Computed values

1. TiCoB₂ (P2₁/c, #14): PET-OMat-S (machine-learned potential) (remark: without LO-TO splitting) highest optical phonon frequency at Γ 958 cm⁻¹
2. WFeIr₂ (P4/mmm, #123): r2SCAN meta-GGA lowest ω_opt(Γ) (< 0 if imaginary) 91.84 cm⁻¹
3. Tl2TeO2F4 (I4/m): DFT (PBEsol) ΔEf -1.60 eV/atom
4. ordered In₀.₈Al₀.₂Sb (R-3m, #166): PET-MAD-S 1.6 (machine-learned potential) bulk modulus 53 GPa
5. Ta₄SnC₂Se (P-6m2, #187): PET-MAD-S 1.6 (machine-learned potential) mean atomic volume 15.1 Å3/atom
6. CdCoF₅ (Immm, #71), AFM stacking of FM (110) layers: N12 total magnetic moment per atom 0.00 μ_B/atom
7. ordered SnS₀.₂₅Se₀.₅Te₀.₂₅ (I-4m2, #119): WC (remark: doubtful: it includes the strain energy of another functional's geometry) ΔEf -0.37 eV/atom
8. Sr3CaO4 (Pm-3m): HSE06 hybrid DFT mean atomic volume 16.4 Å3/atom
9. Sn3Si6C (Imm2): r2SCAN meta-GGA calculated electronic band gap 0.00 eV
10. Zn₂SiO₄ (I4/mmm, #139): RPA@r2SCAN (remark: doubtful: it includes the strain energy of another functional's geometry) ΔEf -1.89 eV/atom; vs experimental value: Zn2SiO4 (R-3): formation enthalpy -1636.7 kJ/mol (298 K)
11. AgGaS₂ (R-3m, #166), +0.75% shear deformation between [11-20] and [1-100]: r2SCAN meta-GGA E_strained − E_unstrained 0.124 meV/atom, shearing stress 0.259 GPa
12. ScHfCoZn (P4mm, #99), treated as non-magnetic: DFT (PBEsol) lattice constant a 3.171 angstrom, length of lattice vector c 6.494 angstrom, calculated density 8.841 g cm⁻³, avg. NN distance rNN 2.717 angstrom
13. ZrTi₂Mo (P4/mmm, #123): DFT (PBEsol) mean atomic volume 17.4 Å3/atom
14. FrCsMnF₅ (Pmmm, #47): HSE06 hybrid DFT total magnetic moment per atom 0.00 μ_B/atom
15. antiperovskite Lu₃AlC (Pm-3m, #221): PET-MAD-S 1.6 (machine-learned potential) mean atomic volume 20.7 Å3/atom
16. Ti₄C₃ (R-3m, #166): SevenNet-l3i5 (machine-learned potential) bulk modulus 183 GPa
17. Ir₂TeSeF₂ (P3m1, #156), P3m1-ordered, unlike-pair fraction 25%: DFT-LDA D(E) averaged from about 0.4 eV below to about 0.4 eV above EF 0.722 states/eV per atom
18. TiAlN2 (P3m1): HSE06 hybrid DFT calculated electronic band gap 0.00 eV
19. MnTiCl₆ (R-3, #148): optB86b-vdW+SOC total magnetic moment per atom 0.62 μ_B/atom
20. TiVN₂ (C2/m, #12), -0.75% axial strain in the [001] direction: r2SCAN meta-GGA D(E) averaged from about 0.2 eV below to about 0.2 eV above EF 0.326 states/eV per atom, E_strained − E_unstrained 0.761 meV/atom, axial stress under uniaxial loading (tensile positive) -3.162 GPa
21. Pd₃Se₄ (C2/m, #12): MACE-MPA-0 (machine-learned potential) ΔEf -0.29 eV/atom
22. RhCu₃Al₃ (R3m, #160): HSE06 hybrid DFT calculated electronic band gap 0.00 eV
23. WInO4 (Cmmm): HSE06 hybrid DFT (remark: doubtful: it includes the strain energy of another functional's geometry) ΔEf -1.80 eV/atom
24. CaLaY₂Te₄ (P2/m, #10), +1.6% strain along the [001] axis, no transverse cell relaxation: BEEF-vdW D(E) averaged from about 0.2 eV below to about 0.2 eV above EF 0.618 states/eV per atom, E_strained − E_unstrained 2.012 meV/atom, axial stress under uniaxial loading (tensile positive) 1.229 GPa
25. Fe3CoAl4 (P4/mmm): EAM (force field) mean atomic volume 13.3 Å3/atom
26. rock-salt InAs (Fm-3m, #225), under 3 GPa: BLYP mean atomic volume 24.6 Å3/atom; vs experimental value: InAs (F-43m) at ambient pressure: volume 27.79 Å³/atom (diffraction)
27. GaBiN (R-3m, #166): r2SCAN+rVV10 calculated density 8.624 g cm⁻³, avg. NN distance rNN 2.388 angstrom, lattice constant a 3.324 angstrom, length of lattice vector c 35.35 angstrom, average distance from the N site to its 4 nearest neighbors 1.999 angstrom
28. Pd₆SbTe₂ (I4mm, #107), ε_biax = -0.5% in the (001) plane: r2SCAN meta-GGA lattice constant a 4.104 angstrom, length of lattice vector c 20.42 angstrom, calculated density 9.806 g cm⁻³, avg. NN distance rNN 2.700 angstrom, shortest Sb nearest-neighbour distance 2.795 angstrom, distance from antimony to the furthest atom in its first coordination sphere 2.902 angstrom
29. Ag₅Cd₄ (I4/mmm, #139): PET-OMAD-S (machine-learned potential) ΔEf -0.07 eV/atom
30. Ti3WRu3Co (P4mm): BLYP (remark: doubtful: the run may have ended in a false, metastable or unconverged electronic or spin state) total magnetic moment per atom 0.00 μ_B/atom
31. SrLa₂S₂F₄ (I4/mmm, #139): HSEsol calculated electronic band gap 2.56 eV
32. EuSnSeTe (I-4m2): r2SCAN meta-GGA D(E) averaged from about 0.2 eV below to about 0.2 eV above EF 1.321 states/eV per atom, spin polarisation in the vicinity of the Fermi level 95.92 %, largest single-site spin moment (m_max) 6.523 μB